First-principles data

[r2SCAN+D4+SOC] CsCaBr3 (space group P4/mbm, #127): theoretical band gap = 5.2 eV
[CAM-B3LYP] CdZn3Te4 (space group P-4m2, #115): theoretical band gap = 4.4 eV
[HSE] chalcopyrite CdSnP2 (space group I-42d, #122): theoretical band gap = 1.2 eV [lab value: band gap 1.17 eV]
[HSE] Be2Cd3Se5 (space group R3m, #160), cell parameters taken from Be2Zn3Se5: theoretical band gap = 2.3 eV
[GGA-PBEsol] TaWInC (space group P-6m2, #187): theoretical band gap = 0.0 eV
[HSE] Ba2NaO3 (space group Immm, #71): theoretical band gap = 0.0 eV
[r²SCAN] Ge3In2S6 (space group R3m, #160): theoretical band gap = 0.0 eV
[HSE] Mg3BN3 (space group P4/mmm, #123), (001) biaxial strain, ε = -1.5%: theoretical band gap = 1.5 eV
[HSE] Mg4ZnCdS6 (space group C2/m), at 15 GPa: theoretical band gap = 2.8 eV
[r2SCANh] BeO (space group F-43m, #216): theoretical band gap = 8.7 eV [lab value: BeO (P63mc): band gap 10.6 eV]
[HSE] LiO (space group P-6m2, #187): theoretical band gap = 4.1 eV [lab value: LiO (P63/mmc): optical gap 3.0 eV (powder, 295 K, UV/Vis diffuse reflectance)]
[HSE] MgZnIn4O8 (space group R3m, #160): theoretical band gap = 2.8 eV
[HISS] Co3Si (space group P6_3/mmc, #194), +3% biaxial strain in (10-10), no Poisson relaxation: theoretical band gap = 0.0 eV [lab value: unstrained Co3Si (phase not stated): band gap 0 eV (metallic, no gap)]
[HSE] ScZrSi2Bi2 (space group P4mm, #99): theoretical band gap = 0.0 eV
[HSE] Al3PO7 (space group R3m, #160): theoretical band gap = 7.4 eV
[HSE] Mo2Si3C5 (space group R3m), -1.5% uniaxial strain along [0001], other dimensions held: theoretical band gap = 0.0 eV
[vdW-DF-cx] Sb4Se3 (space group Pnma, #62), at 1 GPa: theoretical band gap = 0.9 eV
[DD-RSH-CAM] KMgAuSe2 (space group P2/c): theoretical band gap = 3.7 eV
[HSE] TaNbAsBi (space group Pc, #7): theoretical band gap = 0.0 eV
[sX-LDA] CsRbLi4Bi2 (space group Pmm2): theoretical band gap = 0.4 eV
[LDA] Be4Te3Se (space group Amm2, #38), +3% biaxial strain in (010), no Poisson relaxation: theoretical band gap = 2.0 eV
[HISS] AlB4P5 (space group R3m, #160) (remark: doubtful): theoretical band gap = 0.7 eV
[HSE06+D3(BJ)] HfTi4S3Se7 (space group P3m1), on the lattice of HfSn4S3Se7: theoretical band gap = 0.8 eV
[LAK] In4AlAs4Sb (space group R3m, #160): theoretical band gap = 0.6 eV
[r²SCAN] SnHfO3 (space group R3m, #160), (0001) biaxial strain, ε = -1.5%: theoretical band gap = 3.2 eV
[GGA-PBEsol] tetragonal WO3 (space group P4/ncc, #130), -1.5% [110] uniaxial strain: theoretical band gap = 1.1 eV [lab value: unstrained WO3 (P21/c): band gap 2.7 eV (indirect)]
[CAM-B3LYP] ZnAlAsS (space group R3m), on the lattice of ZnAlPS: theoretical band gap = 5.2 eV
[DSH] Na2AgAsS4 (space group I-4, #82): theoretical band gap = 3.2 eV
[HSE] GaAl2N3 (space group Imm2, #44), (001) biaxial strain, ε = +2%: theoretical band gap = 4.4 eV [lab value: GaAl2N3 (alloy, P63mc): band gap 4.87 eV (film, optical transmittance and reflectance)]
[HISS] LaYMo2N6 (space group Amm2, #38), (010) biaxial strain, ε = -0.75%: theoretical band gap = 2.0 eV
[LDA] CsClF6 (space group R-3, #148), (0001) biaxial strain, ε = -0.8%: theoretical band gap = 3.4 eV
[HSE] CdGePAs (space group I2_12_12_1, #24): theoretical band gap = 1.1 eV